Computed values

| Formula | Space group | Case | Functional | Remark | Result | expt. |
|---|---|---|---|---|---|---|
| Li2PbSbBi | P4mm | - | PET-OMAD-S (machine-learned potential) | - | C11 26.83 GPa; C12 34.40 GPa; C13 28.58 GPa; C33 43.50 GPa; C44 -3.61 GPa | - |
| HfZr₂TiN₄ | Pmm2 | - | MACE-MPA-0 (machine-learned potential) | - | compression modulus 263 GPa | - |
| Pb2HfNbO6 | P4/mmm | - | SevenNet-l3i5 (machine-learned potential) | - | volume 14.2 A^3/atom | - |
| CaZrO₃ (calcium zirconium trioxide) | P4mm | - | DFT (LDA) | doubtful: it includes the strain energy of another functional's geometry | enthalpy of formation -3.72 eV atom⁻¹ | CaZrO3 (Pnma): formation enthalpy -1766.9 kJ/mol (298 K) |
| Ta₂O₅ (ditantalum pentoxide) | Pmm2 | [010] axis strained uniaxially by -3.6% | DFT-PBE | - | theoretical energy band gap 2.19 eV | unstrained Ta2O5 (phase not stated): band gap 4.0 eV |
| rock-salt LiBr | Fm-3m | at 6 GPa | PET-MAD-S 1.6 (machine-learned potential) | - | volume 17.6 A^3/atom | LiBr (Fm-3m) at ambient pressure: volume 20.81 Å³/atom (diffraction) |
| GeSiO₄ | Cmmm | (100) plane strained biaxially by +1% | HSE06@PBE | - | theoretical energy band gap 4.33 eV | - |
| K2HfF6 | C2/c | -1% biaxial strain in the (001) plane | HSE06@PBE | - | theoretical energy band gap 9.10 eV | - |
| Al₄P₃Sb | Cm | - | DFT-PBEsol | - | enthalpy of formation -0.42 eV atom⁻¹ | - |
| Hg₃ZnTe₄ | P4̄m2 | - | Stillinger-Weber (force field) | without LO-TO splitting | highest Γ-point phonon frequency 257 cm⁻¹ | - |
| PtSn4 | Ccce | -2.4% biaxial strain in the (001) plane | rSCAN | - | near-Fermi-level density of states (DOS, window half-width ≈ 0.2 eV) 0.286 states/eV per atom | - |
| zinc-blende gallium(III) antimonide | - | - | SCAN | - | volume 28.8 A^3/atom | - |
| Sn₅O₆ | P2₁/c | [001] axis strained uniaxially by +3.6% | PBE0 | - | theoretical energy band gap 3.06 eV | - |
| InGaP₂ | R3m | cell parameters taken from InGaAs₂ | PBE0 | - | theoretical energy band gap 1.54 eV | unstrained Ga0.5In0.5P (CuPt-ordered, R3m): band gap 1.85 eV (298 K, ordered alloy, smallest gap observed) |
| B2 MnRh | - | - | DFT (LDA) | - | magnetic moment per atom 1.97 Bohr magnetons per atom | - |
| WMo₃O₁₂ | Pm | - | rev-vdW-DF2 | - | volume 12.7 A^3/atom | - |